With PBEsol, we obtain for PdB4 (R-3m) a resistivity from phonons at 300 K (in the basal plane) of 21.59 μΩ cm, a resistivity from phonons at 300 K (along c) of 13.67 μΩ cm, an electron-phonon coupling constant λ of 0.450 and an electrons' mean free path at 300 K of 9.553 nm.
Calculations on BN (F-43m) (uniaxially strained by +1.2% along [001]) with PBEsol+D3 yield a volume of 5.9 Å³/atom. In experiments on unstrained BN (F-43m), the volume is 5.91 Å³/atom (diffraction).
Calculations on ZrAlC2 (P4/mmm) with PBEsol yield a bulk modulus of 198 GPa.
With PBEsol, we obtain for MgLa2 (Cmcm) (under biaxial strain of -1% in the (001) plane) a lowest optical phonon at the zone centre (negative if imaginary) of 14.85 cm⁻¹.
Calculations on SnHgSeTe (P63mc) with LDA+SOC yield a calculated band gap of 0.00 eV.
Calculations on Ti2Sn3S10 (P-3m1) with r2SCAN+D3(BJ) yield a volume of 21.5 Å³/atom.
Calculations on ordered Cd0.4Zn0.6Se (R3m) with r2SCAN (remark: doubtful) yield a mean electronic relative permittivity of 6.485 and a long-wavelength refractive index (mean over directions) of 2.546.
Calculations on NaLi2BrI2 (I4/mmm) (at 4 GPa) with HSE06 yield a volume of 23.4 Å³/atom.
Calculations on C3IN (P21/m) with LDA+SOC (remark: without LO-TO splitting) yield a highest zone-center phonon frequency of 2258 cm-1.
Calculations on TiWSSe3 (P3m1) with r2SCAN+rVV10 yield a density of 6.758 g/cm³, a mean distance to the nearest neighbour of 2.498 Å, a lattice constant a of 3.411 Å, a lattice constant c of 12.21 Å and a mean distance from the W site to its 6 nearest neighbours of 2.497 Å.
Calculations on GaSeF (C2/m) with SevenNet-l3i5+D3(BJ) (machine-learned potential) yield a volume of 18.2 Å³/atom.
With HSEsol, we obtain for ordered Zn2Se0.5S0.5Po (I-4) a calculated smallest direct gap of 1.298 eV.